DFT results

compound  symmetry  functional  remark  theoretical bandgap energy [eV]  observed
cubic GdCrF₆  Fm3̄m, No. 225  r2SCAN+U  -  4.05  -
triclinic PtTe₂I₆  P1̄, No. 2  r2SCAN+rVV10  -  0.87  -
tetragonal K₂Ba₄AuBi₃  I4/mmm, No. 139  HSE06  -  0.95  -
rhombohedral TlScTe₂  R3̄m, No. 166  HSE06  -  0.67  -
orthorhombic Pb₂OICl  Cmme, No. 67  HSE06  -  2.64  -
Rb2NaLuF6  Fm-3m  HSE06  -  8.66  -
tetragonal Rb₄Au₂Te  I4/mmm, No. 139  HSE06  -  2.13  -
tetragonal NaLiSnTe₂  P4/nmm, No. 129  HSE06  -  1.02  -
tetragonal Ac₂O₂S  I4/mmm, No. 139  GW (G0W0 from r2SCAN)  -  4.46  -
tetragonal TmCoIn₅  P4/mmm, No. 123  PBE  4f levels left out  0.00  -
orthorhombic SbBr₃  Pnma, No. 62  HSE06  -  3.86  -
tetragonal CuAl₂PS₂  I4̄m2, No. 119  r2SCAN+rVV10  -  1.46  -
Pb4BiO4(PO4)  P-1  HSE06+D3  -  3.51  -
hexagonal Au₇P₁₀I  P6̄2m, No. 189  HSE06  -  1.05  -
GdCu2BSe4  P3121  r2SCAN+rVV10  -  0.85  -
monoclinic CdZn₂V₆O₁₂  C2/c, No. 15  r2SCAN+U  -  1.32  -
Ba2TeSe3  C2  r2SCAN+rVV10  -  0.98  -
ideal β-cristobalite BeF₂  -  r2SCAN  -  8.63  -
CsPTeO6  P312  HSE06  -  5.08  -
hexagonal Hf₃Ni₂CuGa₃  P6̄2m, No. 189  r2SCAN  -  0.00  -
Ruddlesden–Popper Cs₂PbBr₄  -  DD-r2SCANH with spin-orbit coupling  -  2.87  -
monoclinic Li₂PtO₃  C2/m, No. 12  PBE  -  1.88  band gap = 2.3 eV (UV-visible reflectance)
AgCo(SO4)2  P-1  r2SCAN+U  -  0.33  -
orthorhombic CaHfO₃  Imma, No. 74  r2SCANh  -  5.49  -